DFT results

When tetragonal BaCa4Cd [P4/mmm] ((001)-plane biaxial strain: +3%) is calculated with HSEsol, the volume is 41 Å³ per atom.
When tetragonal VIrAl2 [P4/mmm] is calculated with PET-OMAD-S (machine-learned potential), the volume is 14 Å³ per atom.
We ran r2SCAN+rVV10 on rock-salt PbSe ((110)-plane biaxial strain: +1%) and found that its volume is 29 Å³ per atom. Measurements on unstrained PbSe (Fm-3m) find a volume of 28.45 Å³/atom (120 K, diffraction).
When RhB [P-6m2] is calculated with GGA-PBEsol, the volume is 10 Å³ per atom.
We ran PET-OMat-S (machine-learned potential) on tetragonal SrGaAlS4 [P4/nbm] and found that its volume is 24 Å³ per atom.
When Cu2SnS3 [Imm2] (+2% biaxial strain in the (001) plane) is calculated with HSE06 hybrid DFT, the volume is 21 Å³ per atom. As measured, unstrained Cu2SnS3 (Cc) has a volume of 20.06 Å³/atom (293 K, diffraction).
When ScAgZn2 [Fm-3m] is calculated with DFT-LDA, the volume is 15 Å³ per atom.
We ran DFT-LDA on ScZrTi2As2 [I4mm] and found that its volume is 17 Å³ per atom.